Crystal & Space group & System & observed & Method & Remark & Result \\
\hline
SrAu2In & R-3m & Sn substituting for In, 1 in 8 & - & r²SCAN & - & a-axis lattice constant 4.758 Å; unit-cell edge length c 15.53 Å; average of the 6 shortest interatomic distances from the doping site 2.849 Å; change in average atomic volume -0.004 % \\
KCuO & I4/mmm & - & a = 9.35, c = 5.44 Å (diffraction) & r²SCAN & - & a-axis lattice constant 9.262 Å; unit-cell edge length c 5.487 Å \\
MgGeP2 & I-42d & In substituting for Ge, 1 in 10 & - & r²SCAN & - & a-axis lattice constant 5.777 Å; unit-cell edge length c 10.72 Å; average of the 4 shortest interatomic distances from the doping site 2.527 Å; change in average atomic volume 1.349 % \\
ordered AlP₀.₅As₀.₅ & C222 & Ge replacing As (Ge_As) (site 1 of 2), 1 in 12 & - & r²SCAN & - & a-axis lattice constant 5.608 Å; b-axis length 16.70 Å; unit-cell edge length c 5.569 Å; average of the 4 shortest interatomic distances from the doping site 2.449 Å; change in average atomic volume 0.248 % \\
AgCrTiS₄ & I2₁2₁2₁ & Ta replacing Ti (Ta_Ti), 1 in 4 & - & r²SCAN & - & a-axis lattice constant 7.174 Å; b-axis length 7.362 Å; unit-cell edge length c 10.25 Å; average of the 6 shortest interatomic distances from the doping site 2.462 Å; change in average atomic volume 0.372 % \\
CuSbSnS₄ & Imma & Pb replacing Sb (Pb_Sb), 1 in 4 & - & GGA-PBEsol & - & a-axis lattice constant 7.420 Å; b-axis length 7.648 Å; unit-cell edge length c 10.55 Å; average of the 6 shortest interatomic distances from the doping site 2.800 Å; change in average atomic volume 0.491 % \\
Li₂Tl & Cmcm & - & - & r²SCAN & - & a-axis lattice constant 4.686 Å; b-axis length 10.21 Å; unit-cell edge length c 4.749 Å \\
stannite Cu2HgSnSe4 & I-42m & Zr substituting for Cu, 25% Zr & - & r²SCAN & - & a-axis lattice constant 5.909 Å; unit-cell edge length c 12.37 Å; average of the 4 shortest interatomic distances from the doping site 2.559 Å; change in average atomic volume 9.353 % \\
BaNb₇O₉ & P4/mmm & Cl replacing O (Cl_O) (site 1 of 4), 1 in 18 & - & r²SCAN & - & a-axis lattice constant 4.215 Å; unit-cell edge length c 12.78 Å; average of the 2 shortest interatomic distances from the doping site 2.428 Å; change in average atomic volume 3.381 % \\
La₃RuTe & C2/m & Cl replacing Te (Cl_Te), 1 in 6 & - & r²SCAN & doubtful: the cells may differ in a second way, such as a distortion that only some of them made, so their differences needn't come from the stated change & a-axis lattice constant 12.28 Å; b-axis length 4.490 Å; unit-cell edge length c 11.78 Å; average of the 9 shortest interatomic distances from the doping site 3.608 Å; change in average atomic volume 1.609 % \\
LaPdGa₂Al₄ & P4/mmm & - & - & r²SCAN & doubtful: the k-mesh, or the interpolation on it, may be too coarse & a-axis lattice constant 4.295 Å; unit-cell edge length c 8.186 Å \\
AuAsTe & Pnma & - & - & GGA-PBEsol & - & a-axis lattice constant 12.79 Å; b-axis length 4.475 Å; unit-cell edge length c 5.748 Å; crystallographic density D_x 8.067 g/cm^3; mean NN distance 2.528 Å; minimum atomic pair distance r_min 2.478 Å \\
Al₇P₂As₅ & Imm2 & - & - & HSE & - & a-axis lattice constant 3.978 Å; b-axis length 27.84 Å; unit-cell edge length c 5.616 Å \\
Pt₂Te₃ & R3̄m & S replacing Te (S_Te) (site 1 of 3), 16.7% S & - & r²SCAN & - & a-axis lattice constant 3.945 Å; unit-cell edge length c 54.15 Å; average of the 3 shortest interatomic distances from the doping site 2.550 Å; change in average atomic volume -2.423 % \\
Cs₅Nb₂S₄Cl₉ & Immm & Zr replacing Nb (Zr_Nb), 1 in 4 & - & HSE & - & a-axis lattice constant 7.422 Å; b-axis length 10.50 Å; unit-cell edge length c 16.69 Å; average of the 9 shortest interatomic distances from the doping site 2.678 Å; change in average atomic volume 0.642 % \\
NiAuTe₄ & P2/m & Al replacing Au (Al_Au), 1 in 4 & - & r²SCAN & - & a-axis lattice constant 5.327 Å; b-axis length 3.984 Å; unit-cell edge length c 7.143 Å; average of the 6 shortest interatomic distances from the doping site 2.767 Å; change in average atomic volume -3.423 % \\
Ru6Pt & P-3m1 & Ni substituting for Pt, 12.5% Ni & - & r²SCAN & - & a-axis lattice constant 2.708 Å; unit-cell edge length c 30.17 Å; average of the 12 shortest interatomic distances from the doping site 2.708 Å; change in average atomic volume -0.576 % \\
β-WP₂ & - & - & a = 3.164, c = 4.98 Å (orthorhombic Cmc2_1, powder X-ray diffraction, on the paper's own axes) & r²SCAN & - & a-axis lattice constant 3.184 Å; b-axis length 11.17 Å; unit-cell edge length c 4.990 Å \\
Sc₃AsTe & P2₁/m & In replacing Sc (In_Sc) (12-fold site), 1 in 18 & - & r²SCAN & - & a-axis lattice constant 6.562 Å; b-axis length 3.953 Å; unit-cell edge length c 8.881 Å; average of the 12 shortest interatomic distances from the doping site 3.301 Å; change in average atomic volume 0.827 % \\
C & R3̄m & substitutional S (S_C) (site 1 of 2), 6.25% S & - & r2SCAN+rVV10 & - & a-axis lattice constant 2.486 Å; average of the 3 shortest interatomic distances from the doping site 1.707 Å; change in average atomic volume 8.190 % \\
Rh2Ni2AsP & P4mm & Pt substituting for Rh (next to 1 P), 1 in 8 & - & r²SCAN & - & a-axis lattice constant 3.555 Å; unit-cell edge length c 5.981 Å; average nearest-neighbor distance at the doped site 2.265 Å; change in average atomic volume 0.972 % \\
Fe₁₄AlSi & P4/mmm & Cr replacing Fe (Cr_Fe) (site 3 of 5), 1 in 28 & - & r²SCAN & doubtful & a-axis lattice constant 5.785 Å; unit-cell edge length c 5.638 Å; average of the 8 shortest interatomic distances from the doping site 2.513 Å; change in average atomic volume 0.696 % \\
hexagonal YInO₃ & P6₃cm & As replacing In (As_In), 1 in 6 & - & HSE & - & a-axis lattice constant 6.299 Å; unit-cell edge length c 12.26 Å; average of the 5 shortest interatomic distances from the doping site 2.110 Å; change in average atomic volume 0.234 % \\
In₄N₃P & Pm & C replacing N (C_N) (site 2 of 3), 1 in 12 & - & r²SCAN & - & a-axis lattice constant 6.058 Å; b-axis length 3.618 Å; unit-cell edge length c 6.511 Å; average of the 4 shortest interatomic distances from the doping site 2.164 Å; change in average atomic volume 0.254 % \\
YbPd₃ & Pm3̄m & - & a = 4.04 Å (diffraction) & r²SCAN & doubtful & a-axis lattice constant 4.078 Å; mean NN distance 2.883 Å; mean interatomic distance between palladium and its 12 nearest neighbouring atoms 2.883 Å \\
ZrPt₂Se₆ & P3̄m1 & vanadium replacing Zr, 1 in 4 & - & r2SCAN+D3(BJ) & - & a-axis lattice constant 3.727 Å; unit-cell edge length c 16.37 Å; average of the 6 shortest interatomic distances from the doping site 2.585 Å; change in average atomic volume -2.672 % \\
Cd5Se3Te2 & I-4m2 & - & - & GGA-PBEsol & - & a-axis lattice constant 4.427 Å; unit-cell edge length c 31.07 Å \\
PbCdSe₂ & C2/m & Al replacing Pb (Al_Pb) (site 1 of 2), 1 in 12 & - & r²SCAN & - & a-axis lattice constant 7.220 Å; b-axis length 4.204 Å; unit-cell edge length c 27.26 Å; average of the 6 shortest interatomic distances from the doping site 2.645 Å; change in average atomic volume -1.132 % \\
Mg₂GeO₄ & Cmc2₁ & - & Mg2GeO4 (olivine, Pnma): density 4.018 g/cm³ (298 K) & HSE & - & a-axis lattice constant 2.854 Å; b-axis length 9.587 Å; unit-cell edge length c 9.565 Å; crystallographic density D_x 4.701 g/cm^3; mean NN distance 1.921 Å; mean interatomic distance between germanium and its 6 nearest neighbouring atoms 1.914 Å \\
BaPd₂Al & R3̄m & Zn replacing Al (Zn_Al), 1 in 8 & - & r²SCAN & - & a-axis lattice constant 4.397 Å; unit-cell edge length c 17.00 Å; average of the 6 shortest interatomic distances from the doping site 2.605 Å; change in average atomic volume -0.218 % \\
A15 Cr3Pt & Pm-3n & - & a = 4.706 Å (A15) & GGA-PBEsol & - & a-axis lattice constant 4.617 Å; crystallographic density D_x 11.85 g/cm^3; mean NN distance 2.376 Å; mean interatomic distance between chromium and its 14 nearest neighbouring atoms 2.683 Å \\
TiHg & P4/mmm & - & a = 3.009, c = 4.041 Å (diffraction) & r²SCAN & - & a-axis lattice constant 2.997 Å; unit-cell edge length c 4.133 Å; crystallographic density D_x 11.11 g/cm^3; mean NN distance 2.960 Å; minimum atomic pair distance r_min 2.960 Å \\